Calculated properties

crystal	symmetry	case	method	remark	highest zone-center phonon frequency [cm⁻¹]	measured
magnesium aluminium oxide	Imma, No. 74	+2.4% biaxial strain in the (010) plane	r2SCAN+D4	without LO-TO splitting	755	unstrained MgAl2O4 (cubic spinel, Fd-3m): highest zone-centre phonon 768 cm⁻¹ (single crystal, confocal Raman)